First-principles data

compound & space group & functional & remark & result & observed \\
\hline
monoclinic W$_2$Se$_3$Te & No. 6 & SevenNet-l3i5 (machine-learned potential) & doubtful: it includes the strain energy of another functional's geometry & formation enthalpy -0.4 eV atom⁻¹ & - \\
PuSb & Fm-3m & r²SCAN & - & mean density of states in a window of roughly ±0.4 eV centred on E$_F$ 1.848 states/eV per atom; spin polarization ratio near the Fermi energy 93.82 %; maximum atom-resolved spin moment 5.108 μ_B & ordered moment 0.75 μB (single crystal, for Pu, neutron diffraction) \\